## AlBN2 (space group P-62m)
rev-vdW-DF2 results
ΔH_f: -1.02 eV per atom

## IrCu (space group P-6m2)
PET-OMat-S (machine-learned potential) results
ΔH_f: 0.11 eV per atom

## WGeSi (space group C2/m)
MACE-MPA-0 (machine-learned potential) results
V/N: 14.3 Å3/atom

## PbSi4C5 (space group I-4m2)
AM05 results
remark: doubtful: it includes the strain energy of another functional's geometry
ΔH_f: 0.20 eV per atom

## Mg5ZnO6 (space group Cmmm), at p = 12 GPa
WC results
computed VBM–CBM gap: 3.16 eV

## tetragonal BiOCl, ε_[110] = +1.5%, uniaxial
PBE+D3(BJ) results
a-axis length: 3.934 Å
unit cell dimension c: 7.263 Å
theoretical density: 7.697 g/cc
average nearest-neighbor distance: 2.577 Å
distance from oxygen to the closest atom in its first coordination shell: 2.337 Å
longest O bond length in the first coordination shell: 2.337 Å
measured: unstrained BiOCl (P4/nmm): a = 3.887, c = 7.354 Å (single crystal, single-crystal X-ray diffraction); unstrained BiOCl (tetragonal, P4/nmm): density = 7.72 g/cm³ (298 K)

## Sc2TaNbO8 (space group I-4), -3% biaxial strain in the (001) plane
DFT-r2SCAN results
a-axis length: 4.845 Å
unit cell dimension c: 10.69 Å
theoretical density: 6.506 g/cc
average nearest-neighbor distance: 1.909 Å
distance from tantalum to the closest atom in its first coordination shell: 1.877 Å
longest Ta bond length in the first coordination shell: 1.877 Å

## PbBeS2 (space group P3m1)
HSE06@PBE results
computed VBM–CBM gap: 1.39 eV

## PdCo2 (space group P-3m1)
DFT-PBE results
magnetic moment: 1.26 μB per atom

## InGaN2 (space group Cm), ε_[100] = -1.5%, uniaxial
DFT-PBE results
V/N: 13.7 Å3/atom

## Pb3Se2Te (space group P-3m1), under biaxial strain of +0.75% in the (0001) plane
PW91 results
V/N: 31.9 Å3/atom

## Ti2TaMoSi4 (space group Pmm2)
MS2 results
V/N: 14.8 Å3/atom